Simulation summary

Task: estimate the r2SCAN+rVV10 result for C16H17N (P21).
Answer: bandgap pressure coefficient α_P -133 meV/GPa, calculated volume deformation potential of the band gap a_V 1.31 eV, calculated volume deformation potential of the minimum direct band gap 1.31 eV and modulus of hydrostatic compression 9.8 GPa

Q: What does r²SCAN give for IrO4Ti (Pc)?
A: The elastic constant C44 is 129 GPa, the elastic constant C55 is 64.1 GPa, the elastic constant C66 is 166 GPa, the elastic constant C15 is 22.5 GPa, the elastic constant C25 is -10.0 GPa and the elastic constant C35 is -8.2 GPa.

Q: What does HSE give for Cs3Se6Tb2Y (C2/m) (remark: 4f levels left out)?
A: The calculated minimum direct band gap is 3.04 eV.

Task: estimate the r²SCAN result for As3CS3Sc8 (R-3m).
Answer: lightness in the CIE L*a*b* color space 61, a* coordinate in CIELAB color space -3, CIE b* -6 and chroma C* 7

Q: What does r²SCAN give for Ta12Sn3As (Pmmm)?
A: The worst-axis ρ_0λ is 15.8 ×10⁻¹⁶ Ω m².

Q: What does r²SCAN give for fcc Ca (Fm-3m)?
A: The modulus of rigidity is 9.0 GPa, the Young's modulus is 23.1 GPa, the transverse contraction ratio is 0.28, the density is 1.54 g cm⁻³, the modulus of hydrostatic compression is 17.7 GPa and the elastic anisotropy index Aᵁ is 3.3.
Measurements on it find a shear modulus of 7.85 GPa (fcc (A1)), a Young's modulus of 19.6 GPa (α (fcc)), a Poisson's ratio of 0.31 (fcc, polycrystal), a density of 1.53 g/cm³ (fcc, 291 K, X-ray) and a bulk modulus of 17.16 GPa (298 K).

Task: estimate the r2SCAN+rVV10 result for BeHg3Se4 (I-42m).
Answer: m*_DOS (electrons) 0.043 m₀, effective conduction band density of states (300 K) 2.3e+17 cm^-3, energy of the next conduction band above the lowest one 2.13 eV, hole effective mass m_h* 0.57 m₀, m*_DOS,h 1.1 m₀ and effective density of states for holes at room temperature 2.7e+19 cm^-3

Task: estimate the r2SCAN+U+rVV10 result for Cl6CsMn2Rb (P63/mmc).
Answer: mean Bader atomic volume of cesium 35.8 Å³, mean Bader atomic volume of rubidium 28.6 Å³, mean Bader atomic volume of manganese 11.0 Å³ and mean Bader atomic volume of chlorine 30.1 Å³

Task: estimate the HSE result for AgAl2LiTe4 (I-4).
Answer: calculated electronic band gap 2.79 eV

Task: estimate the r2SCAN+rVV10 result for C7H6O2S5 (P21).
Answer: volume 12.5 Å^3/atom
When it is measured, the volume is 13.07 Å³/atom (293 K, diffraction).

Task: estimate the HSE result for NbO4V (P21/c).
Answer: max abs(m) in V atomic spheres 1.48 Bohr magnetons

Q: What does r²SCAN give for BaCaGe (Pnma)?
A: The energy above the convex hull is 0.0 meV per atom, the E_coh is 3.38 eV per atom and the density is 4.15 g cm⁻³.

Q: What does r²SCAN give for YIrGa4 (Cmcm)?
A: The incompressibility is 104 GPa.

Task: estimate the HSE result for H16Mg7Ti (Fm-3m).
Answer: max abs(m) in Ti atomic spheres 0.87 Bohr magnetons

Q: What does r²SCAN give for AgCrHfSe4 (Imma)?
A: The average electron effective mass is 0.75 m₀.

Task: estimate the r²SCAN result for CuNi4W (C2/m).
Answer: 5d-projected electron count per W site in the occupied bands 5.1, band center ε_5d − E_F of occupied W states -3.40 eV, 3d-projected electron count per Ni site in the occupied bands 8.8, band center ε_3d − E_F of occupied Ni states -2.02 eV, 3d-projected electron count per Cu site in the occupied bands 9.7 and band center ε_3d − E_F of occupied Cu states -3.26 eV

Task: estimate the r2SCAN+U result for O9Ti5 (P-1).
Answer: nearest-neighbour Ti–O distance 1.82 angstrom

Q: What does r²SCAN give for Ca2Cu3MgSn4 (P-4m2)?
A: The wavelength at the reflectance minimum is 480 nm and the reflectance at the dip is 46 %.

Q: What does r²SCAN give for KAuH2F8 (C2/m)?
A: The volume is 14.4 Å^3/atom.

Task: estimate the HSE result for Bi4Ti3O12 (BIT) (C2/m).
Answer: calculated electronic band gap 3.28 eV
As measured, Bi4Ti3O12 (phase not stated) has a band gap of 3.1 eV.

Q: What does r2SCAN+rVV10 give for Na4GeSe4·14H2O (C2)?
A: The elastic constant C11 is 33.9 GPa, the elastic constant C12 is 16.3 GPa, the elastic constant C13 is 18.0 GPa, the elastic constant C22 is 37.1 GPa, the elastic constant C23 is 15.7 GPa and the elastic constant C33 is 34.0 GPa.

Q: What does r2SCAN+rVV10 give for BaBi2OSc2 (P4/mmm)?
A: The 5p-projected electron count per Ba site in the occupied bands is 6.0, the band center ε_5p − E_F of occupied Ba states is -14.04 eV, the 3d-projected electron count per Sc site in the occupied bands is 1.6, the band center ε_3d − E_F of occupied Sc states is -2.67 eV, the 6s-projected electron count per Bi site in the occupied bands is 1.8 and the band center ε_6s − E_F of occupied Bi states is -10.59 eV.

Q: What does r²SCAN give for NiTa2Zn3 (P63/mmc)?
A: The bare intraband plasma frequency ħω_p is 3.19 eV, the lowest unscreened intraband plasma energy over electric-field directions is 3.07 eV, the lowest-energy plasmon is 17.93 eV, the negative of the ratio of the real to the imaginary part of the permittivity at 633 nm is 0.09, the total solar absorptance of an opaque surface is 41 % and the luminous transmittance of a 10 nm thick film is 26 %.

Q: What does r²SCAN give for Ga2MgRh2Zn (P-3m1)?
A: The incompressibility is 137 GPa.

Q: What does r²SCAN give for P2SrZr (R3m)?
A: The interband part of Im ε(ω) at a photon energy of 3 eV is 6.3 and the interband part of Im ε(ω) at a photon energy of 5 eV is 8.5.

Task: estimate the r2SCAN+rVV10 result for As2Ca4Te (Fd-3m).
Answer: energy offset between the first and second valence bands 0.00 eV

Task: estimate the r2SCAN+rVV10 result for AgAuSb4 (P2/m).
Answer: electronic density of states N(E_F) with SO coupling 0.45 per eV per atom

Q: What does r2SCAN+rVV10 give for Hg5N4 (C2/m)?
A: The electronic density of states N(E_F) with SO coupling is 0.013 per eV per atom.

Task: estimate the r²SCAN result for Fe5Mn (Amm2).
Answer: net spin moment 2.96 Bohr magnetons per atom

Task: estimate the r²SCAN result for rutile tin(IV) oxide (P42/mnm).
Answer: r2SCAN band gap without spin-orbit coupling 1.77 eV
In the lab, it shows a band gap of 3.6 eV (300 K, optical).

Q: What does r²SCAN give for AlCdO4Rh (P4122)?
A: The energy offset between the first and second valence bands is 0.00 eV.

Task: estimate the r2SCAN shifted to the HSE06 gap result for AcFeH6Na (P3m1).
Answer: E_onset (direct absorption, α = 1/μm) 3.29 eV, calculated onset–gap separation (E_onset − E_gap) 0.35 eV, E_onset (direct absorption, α = 10/μm) 3.66 eV, optical absorption coefficient for vertical transitions at a wavelength of 589 nm 0.00 per μm and maximum theoretical PV efficiency for a 0.5-micrometer-thick absorber (direct absorption only) 2.4 %